DFT results

r2SCAN run on Cs2SiF6 [Fm-3m], (110) surface, 9.4 Å film finished: computed energy band gap = 7.40 eV
HSE06@PBE run on (110)-oriented Nowotny–Juza LiMgAs surface, 11.0 Å film finished: computed E_g^dir = 2.061 eV
PBE run on (110)-oriented face-centered cubic Co surface, 5.0 Å film finished: ⟨d_NN⟩ = 2.402 Å, distance between the top and bottom atomic planes of the slab = 3.469 Å, minimum atomic pair distance r_min = 2.402 Å
PBEsol run on CsRbPdCl6 [F-43m, no. 216] finished: E_form = -1.27 eV atom⁻¹
HSE06 run on (10-10)-oriented WZ InAs surface, 14.9 Å film finished: computed E_g^dir = 1.048 eV; vs lab value: InAs (wurtzite, P63mc): band gap 0.44 eV (nanostructure, 300 K, polarized photocurrent spectroscopy)
PBEsol run on ZrTe5, sheet (remark: doubtful: it includes the strain energy of another functional's geometry) finished: E_form = -0.47 eV atom⁻¹
r2SCAN run on Cd3Hg2S5 [R3m, no. 160], neutral S_Hg defect (site 2 of 2), 30-atom cell finished: average outward breathing displacement of the defect's nearest neighbours = -0.028 Å, largest displacement of a host atom = 0.556 Å
PET-OMat-S (machine-learned potential) run on RuSe2 [Pa-3] finished: E_form = -0.41 eV atom⁻¹; vs lab value: formation enthalpy -38.6 kcal/mol (298 K)
PBE run on CoAl6, (001)-oriented film, about 13 Å thick, with Ga for the outermost Al finished: computed energy band gap = 0.00 eV
LDA run on (010)-oriented BiVN2F2 surface [Cmmm, no. 65], 15.1 Å film (remark: doubtful: it includes the strain energy of another functional's geometry) finished: γ_surf = 0.32 J m-2
WC run on (10-10)-oriented cinnabar HgTe surface, 9.6 Å film finished: electron affinity = 3.74 eV; vs lab value: HgTe (F-43m): electron affinity 5.5 eV
r2SCAN run on YScInN3 [Imm2, no. 44] finished: computed E_g^dir = 1.985 eV